{"formula": "AlAsO4", "sg": "P21", "case": "(100) surface, 13.3 Å film", "xc": "DFT (LDA)", "remark": "doubtful: it includes the strain energy of another functional's geometry", "surface formation energy [J/m²]": 2.0}
{"formula": "Ga4AlIn5P4Sb6", "sg": "Cm", "xc": "DFT (r2SCAN)", "D_calc [g/cc]": 5.110, "mean distance to the closest neighbouring atom [Å]": 2.526, "unit-cell parameter a [Å]": 35.22, "b-axis lattice constant [Å]": 4.311, "length of lattice vector c [Å]": 7.444, "β (conventional cell) [deg]": 94.14}
{"formula": "ordered ReS1.5Se0.5", "sg": "P-1", "case": "free-standing 2D crystal, 1 monolayer", "xc": "N12-SX", "CBM depth below vacuum [eV]": 4.2}
{"formula": "Pd13Al9", "sg": "P-3m1", "case": "Sn substituting for Al (site 1 of 3), 1 in 18", "xc": "SOGGA", "remark": "doubtful: it includes the strain energy of another functional's geometry", "ΔE_sub [eV]": 0.6}
{"formula": "silver rhodium iodide Ag2RhI6", "sg": "R-3", "xc": "rVV10", "DOS near EF (about ±0.4 eV) [states/eV per atom]": 0.792, "highest Gamma-point phonon wavenumber of the calculated cell [cm⁻¹]": 184.5}
{"formula": "WRh3", "sg": "P63/mmc", "xc": "vdW-DF2", "DOS near EF (about ±0.4 eV) [states/eV per atom]": 0.736}
{"formula": "strontium yttrium copper sulfide SrYCuS3", "sg": "P21/m", "xc": "HISS", "average electron effective mass [m0]": 0.48}
{"formula": "RuRhAl2", "sg": "Fm-3m", "case": "Ir substituting for Rh, 1 in 8", "xc": "OFR2", "remark": "doubtful", "DOS near EF (about ±0.4 eV) [states/eV per atom]": 0.407}
{"formula": "Zr5CN4", "sg": "Immm", "case": "(010) face, film thickness 9.1 Å", "xc": "GAM", "DOS near EF (about ±0.2 eV) [states/eV per atom]": 0.326}
{"formula": "Ru4Ni intermetallic", "sg": "Immm", "xc": "DFT (r2SCAN)", "volume per atom [A^3/atom]": 13}
{"formula": "D019 MoCo3", "case": "(0001) face, film thickness 8.1 Å", "xc": "DFT (PBEsol)", "net magnetic moment μ [μB/atom]": 0.3}
{"formula": "SnGe2Si3N8", "sg": "R-3m", "case": "oxygen-for-nitrogen substitution (next to 1 Ge and 3 Si), site fraction 1/16", "xc": "MACE-MPA-0 (machine-learned potential)", "ΔE_sub [eV]": -2.3}
{"formula": "Pb2CdSTe2", "sg": "P-3m1", "case": "(11-20) face, film thickness 4.3 Å", "xc": "DFT (r2SCAN)", "CBM depth below vacuum [eV]": 3.7}
{"formula": "Pt4In intermetallic", "sg": "C2/c", "case": "zinc-for-indium substitution, site fraction 1/6", "xc": "r²SCAN+SOC", "remark": "doubtful: it includes the strain energy of another functional's geometry", "ΔE_sub [eV]": 0.3}
{"formula": "μ-Nb7Fe6", "case": "(10-11) face, film thickness 4.2 Å", "xc": "DFT (PBEsol)", "net magnetic moment μ [μB/atom]": 0.5}
{"formula": "RbMn3Cr2S8", "sg": "C2/m", "xc": "DFT (r2SCAN)", "remark": "doubtful: it includes the strain energy of another functional's geometry", "E_f [eV per atom]": -0.9}
{"formula": "Co4Ni4Cu5Ru intermetallic", "sg": "Pm", "xc": "DFT (r2SCAN)", "calculated Eg [eV]": 0.0}
{"formula": "Sc2NiGa", "case": "(110) film, about 9 Å thick (on the ordered crystal's own axes), with Pd for the outermost Ni", "xc": "DFT (PBEsol)", "mean distance to the closest neighbouring atom [Å]": 2.715, "height difference Δz between the highest and lowest atoms [Å]": 7.071, "separation between a replacement atom and the closest atom in the rest of the thin film [Å]": 2.618}
{"formula": "NbMo4Cr intermetallic", "sg": "P4/mmm", "xc": "hybrid DFT (HSE06)", "remark": "doubtful: it includes the strain energy of another functional's geometry", "E_f [eV per atom]": 0.2}
{"formula": "titanium molybdenum nitride Ti4MoN4", "sg": "I4/m", "case": "(100) face, film thickness 9.9 Å", "xc": "r²SCAN+SOC", "calculated Eg [eV]": 0.0}
{"formula": "Nb2RuPd5", "sg": "Pbam", "case": "neutral Pd vacancy (site 2 of 3), 32-atom cell", "xc": "DFT (r2SCAN)", "average nearest-neighbor outward relaxation at the defect site [Å]": -0.059, "maximum host-atom displacement Δr_max [Å]": 0.188}
{"formula": "Ba2Cu2CoO2S2", "sg": "I4/mmm", "xc": "DFT (PBEsol)", "DOS near EF (about ±0.4 eV) [states/eV per atom]": 0.439, "degree of spin polarisation around EF [%]": -51.25, "maximum atom-resolved spin moment [Bohr magnetons]": 1.661, "observed": "ordered moment 4.45 μB (for Co, powder neutron diffraction)"}
{"formula": "calcium tin oxide", "sg": "R-3", "xc": "evGW0@PBEsol", "calculated largest eigenvalue gap in the neighborhood of the Fermi level [eV]": 5.080, "calculated HOMO-LUMO energy gap ΔEHL [eV]": 5.080, "observed": "band gap 4.4 eV (powder, optical absorption)"}
{"formula": "La2BiO2", "sg": "I4/mmm", "case": "Be substituting for Bi, 1 in 5", "xc": "DFT (r2SCAN)", "ΔE_sub [eV]": 3.2}